{"compound": "TiZrSrBaO6", "space_group": "Pmm2", "system": "-0.75% [001] uniaxial strain", "method": "GGA-PBE", "remark": "doubtful", "hole effective mass (harmonic mean over directions) [m_0]": 1.287}
{"compound": "GaY4Sb", "space_group": "R-3m", "method": "PET-MAD-S 1.6 (machine-learned potential)", "bulk modulus B [GPa]": 54}
{"compound": "ZnMgSi2N4", "space_group": "Pc", "system": "shear strain of +3.6% between the [010] and [001] directions", "method": "PBE+D4", "remark": "doubtful: it includes the strain energy of another functional's geometry", "E_strained − E_unstrained [meV atom⁻¹]": 4.635}
{"compound": "Ge3Si3N8", "space_group": "P-6", "system": "biaxially strained by +3.6% in the (0001) plane, cell otherwise fixed", "method": "GGA-PBE", "remark": "doubtful", "hole effective mass (harmonic mean over directions) [m_0]": 2.116}
{"compound": "CdMgTe2", "space_group": "I-42d", "method": "LDA", "computed bandgap [eV]": 1.18}
{"compound": "GeP", "system": "2D sheet", "method": "rev-vdW-DF2", "electron affinity [eV]": 4.13}
{"compound": "Ir2MgO4", "space_group": "Fd-3m", "system": "(001)-plane biaxial strain: +1%", "method": "mBJ", "remark": "doubtful", "average electron effective mass [m_0]": 0.76}
{"compound": "Al9Sr5", "space_group": "R-3m", "system": "(0001)-plane biaxial strain: -1%", "method": "GGA-PBE", "cell volume per atom [A^3/atom]": 25.0, "experiment": "unstrained Al9Sr5 (R-3m): volume 25.47 Å³/atom (diffraction)"}
{"compound": "Mn2SO4", "space_group": "P2/c", "system": "fixed Zn2SO4 cell", "method": "GGA-PBEsol", "remark": "doubtful", "mean density of states in a window of roughly ±0.4 eV centred on E_F [states/eV per atom]": 0.152, "spin polarisation in the vicinity of the Fermi level [%]": -58.61}
{"compound": "TlAgI2", "space_group": "I4/mcm", "system": "(001)-plane biaxial strain: -1%", "method": "GGA-PBEsol", "cell volume per atom [A^3/atom]": 31.5, "experiment": "unstrained TlAgI2 (I4/mcm): volume 33.30 Å³/atom (diffraction)"}
{"compound": "AlInCu2O4", "space_group": "P-3m1", "system": "(10-10)-plane biaxial strain: +3%", "method": "GW (G0W0@PBEsol)", "computed minimum direct band gap [eV]": 2.246}
{"compound": "Mo3SnTe8", "space_group": "Pmm2", "method": "LDA", "remark": "doubtful: it includes the strain energy of another functional's geometry", "formation enthalpy [eV atom⁻¹]": -0.10}